Simulation summary

HgCdSTe in P3m1 / PBEsol / a 4.355 Å / c lattice constant 7.167 Å / ρ 6.667 g/cm³ / average nearest-neighbor distance 2.614 Å / minimum interatomic distance 2.547 Å
Ti4CN3 in Pmmm, Cl_{N} center (site 2 of 2), 16.7% Cl / LDA / a 3.033 Å / lattice parameter b 4.292 Å / c lattice constant 6.117 Å / average distance from the dopant site to its 6 nearest neighbors 2.366 Å / relative change in volume per atom 7.632 %
Ga6P2As3Sb in P3m1 / PBEsol / a 3.988 Å / c lattice constant 19.80 Å
InGa2N3 in P63mc, Zn_{In} center, 1 in 6 / PBEsol / a 3.266 Å / c lattice constant 16.18 Å / average distance from the dopant site to its 4 nearest neighbors 1.991 Å / relative change in volume per atom -1.746 %
PdTaNbS6 in Cm / PBE+D3(BJ) / a 11.56 Å / lattice parameter b 3.240 Å / c lattice constant 9.820 Å / ρ 5.696 g/cm³ / average nearest-neighbor distance 2.399 Å / ∠(a, c) of the conventional cell 114.8 deg
orthorhombic NiGe / r2SCAN / a 5.286 Å / lattice parameter b 3.461 Å / c lattice constant 5.811 Å / ρ 8.206 g/cm³ / average nearest-neighbor distance 2.325 Å / minimum interatomic distance 2.325 Å [observed: a = 5.4, b = 3.45, c = 5.85 Å (powder, X-ray diffraction, on the paper's own axes)]
TaSiC2 in P63mc / PBE / a 3.214 Å / c lattice constant 11.13 Å / ρ 7.771 g/cm³ / average nearest-neighbor distance 1.970 Å / minimum interatomic distance 1.939 Å
WSiC2 in R3m / PBEsol / a 3.087 Å / c lattice constant 16.74 Å / ρ 8.508 g/cm³ / average nearest-neighbor distance 1.926 Å / minimum interatomic distance 1.866 Å
B2 YCu / PBE / a 3.482 Å / ρ 5.998 g/cm³ / average nearest-neighbor distance 3.015 Å / Cu–neighbour distance averaged over the 8 closest atoms 3.015 Å [observed: a = 3.476 Å (CsCl type, 298 K)]
LiSrSbS3 in P21/c, Co_{Li} center, 1 in 4 / PBE / a 5.999 Å / lattice parameter b 12.38 Å / c lattice constant 7.937 Å / average distance from the dopant site to its 4 nearest neighbors 2.349 Å / relative change in volume per atom -1.798 %
Cs2FI in P4/mbm / PBEsol / a 8.704 Å / c lattice constant 4.141 Å / ρ 4.358 g/cm³ / average nearest-neighbor distance 3.101 Å / minimum interatomic distance 2.841 Å
ordered Sn0.5Ge0.5 in Fmmm, Zn_{Ge} center, under +3% of biaxial strain in the (001) plane, 6.25% Zn / PBE / a 5.647 Å / lattice parameter b 6.284 Å / c lattice constant 11.08 Å / average distance from the dopant site to its 5 nearest neighbors 2.848 Å / relative change in volume per atom -0.277 %